Simulation summary

Task: estimate the HSE06@PBE result for a (010) slab of GaAl2P3 in Cc (t_film = 11.7 Å).
Answer: electron affinity (EA) 4.15 eV

Task: estimate the PBE result for a neutral Se-site vacancy in NaCuSe in P4/nmm (relative to the pure elements, supercell of 24 atoms) (remark: doubtful: it includes the strain energy of another functional's geometry).
Answer: E_f 2.37 eV

Q: What does HSE06@PBE give for a (001) slab of Ruddlesden-Popper barium orthoplumbate (t_film = 20.1 Å)?
A: The electron affinity (EA) is 2.84 eV.

Experiment gives bulk YZnAsO (P4/nmm) a band gap of 1.9 eV (optical).
Q: What does PBE give for the (100) surface of YZnAsO in P4/nmm (5.9 Å film)?
A: The calculated energy band gap is 0.35 eV.

Q: What does PBE give for neutral interstitial Co in CoNi3Si8 in Pm-3m (relative to the pure elements, supercell of 24 atoms) (remark: doubtful)?
A: The E_f is 0.08 eV.

Task: estimate the MACE-MPA-0 (machine-learned potential) result for Sb substituting for Pb in TiPbS2Se2 in P3m1 (1 in 4) (remark: doubtful: it includes the strain energy of another functional's geometry).
Answer: substitution energy -0.56 eV

Task: estimate the PBE+D3(BJ) result for a (110) slab of NaCl-type sodium iodide (t_film = 6.8 Å) (remark: doubtful: it includes the strain energy of another functional's geometry).
Answer: E_surf 0.35 J/m²

Task: estimate the PET-OMAD-S (machine-learned potential) result for InGa2Al2As5 in Imm2.
Answer: atomic volume 23.8 Å3/atom

Task: estimate the PBEsol result for a (110) slab of rutile tin(IV) oxide (t_film = 10.1 Å).
Answer: E_surf 1.21 J/m²

Q: What does PBE give for NaLi2Rh3O6 in C2/m?
A: The static relative permittivity is 34.6.

Task: estimate the PBEsol result for a (100) slab of WTiO4 in Imm2 (t_film = 6.0 Å).
Answer: electron affinity (EA) 3.96 eV

Q: What does PBEsol give for a (10-10) slab of LiCu2Cd in P6_3/mmc (t_film = 3.7 Å)?
A: The work function is 4.42 eV.

Task: estimate the PBE result for a (101) slab of copper monoxide in P4_2/mmc (t_film = 5.1 Å).
Answer: E_surf 0.55 J/m²

Measurements on ScN (Fm-3m) find a smallest direct gap of 2.1 eV (rock-salt).
Q: What does HSE06 give for cubic scandium(III) nitride?
A: The calculated lowest direct bandgap is 2.018 eV.

Q: What does PBE give for the (010) surface of CoAgSn2 in Pmn21 (13.8 Å film)?
A: The E_surf is 0.57 J/m².

Q: What does r²SCAN give for a (11-20) slab of NiFe in P-6m2 (t_film = 7.4 Å)?
A: The net magnetic moment μ is 1.81 Bohr magnetons per atom.